Computed values

According to r²SCAN+rVV10, cubic calcium bromide iodide (CaIBr) in F-43m has an enthalpy of formation of -2.06 eV/atom.
At the DFT (r2SCAN) level, tetragonal Zr5Sn2Si in I4/mcm shows a total magnetic moment per atom of 0.00 μ_B/atom.
At the DFT (r2SCAN) level, monoclinic FeRuTe4 in P2/m shows a total magnetic moment per atom of 0.00 μ_B/atom.
According to r²SCANh, tetragonal CuCr2Se3Cl in P41 has a mean atomic volume of 20.2 Å^3/atom.
According to r²SCAN+U, triclinic BiMn4O3(SeO3)3 in P1 has a mean atomic volume of 12.5 Å^3/atom.
According to r²SCAN+U, triclinic CrTiSiO5 in P-1 has an enthalpy of formation of -2.90 eV/atom.
According to hybrid DFT (HSE06), tetragonal RbNaSiF6 in P42/mmc has a computed bandgap energy of 9.53 eV.
According to DFT (r2SCAN), La3AsTe2 in P63/mmc has a density ρ of 6.32 g/cm³ and an E_coh of 5.06 eV/atom.
According to DFT (r2SCAN), rhombohedral U2CAs in R-3m has an enthalpy of formation of -0.61 eV/atom.
According to r²SCAN+rVV10, monoclinic CuH2F4 in P21/c has a density ρ of 3.69 g/cm³, an energy above the lowest-energy combination of other phases of 24 meV atom⁻¹ and an E_coh of 3.49 eV/atom.
According to DFT (PBEsol), Rb2Fe3U2O10 in P1 has an enthalpy of formation of -2.09 eV/atom.
At the DFT (r2SCAN) level, monoclinic LaThPS3 in P21/m shows an enthalpy of formation of -2.04 eV/atom.
According to DFT (r2SCAN), rhombohedral Na2Pb(CO3)2 in R-3 has a total magnetic moment per atom of 0.00 μ_B/atom.
According to r²SCAN+rVV10, monoclinic NaCrBr3 in C2/c has a mean atomic volume of 24.9 Å^3/atom.
According to DFT (r2SCAN), tetragonal LaGdBi in I4/mmm has a total magnetic moment per atom of 3.01 μ_B/atom.
At the r²SCAN+rVV10 level, EuBi3O4Cl3 in I4mm (remark: the magnetic order is undecided) shows a total magnetic moment per atom of 0.61 μ_B/atom.
According to DFT (r2SCAN), Co3V3O8 in R-3m has an enthalpy of formation of -2.04 eV/atom.
At the hybrid DFT (HSE06) level, orthorhombic Cs2BiAlO4 in Pmn21 shows a computed Eg^dir of 4.22 eV.
According to DFT (PBEsol), Na2AgAuS2 in C2/c has a computed Eg^dir of 2.04 eV.
According to r²SCAN+rVV10, monoclinic molybdenum dioxide has a mean atomic volume of 10.9 Å^3/atom. Experiment gives it a volume of 10.83 Å³/atom (diffraction).
At the GW (G0W0@r²SCAN) level, triclinic Li8Tc6O25 in P1 (start: r²SCAN) shows a computed bandgap energy of 3.90 eV.
According to vdW-DF-cx, hexagonal SmO(OH) in P63mc has a mean atomic volume of 11.3 Å^3/atom.
At the DFT (r2SCAN) level, orthorhombic LiIrB in Fddd shows a density ρ of 9.49 g/cm³, an energy above the lowest-energy combination of other phases of -158 meV atom⁻¹, an E_coh of 5.54 eV/atom and a D(EF) of 0.09 per eV per atom.
At the a learned potential, on a structure that the potential relaxed and DFT didn't level, monoclinic CsNiH2PO5 in P21 shows a MLIP-relaxed volume (no DFT relaxation) of 14.18 Å^3/atom, an E_f (MLIP energy and geometry, not DFT-relaxed) of -1.844 eV/atom and a ΔE_MLIP vs. competing phases (MLIP-relaxed, not DFT-relaxed) of 70 meV atom⁻¹.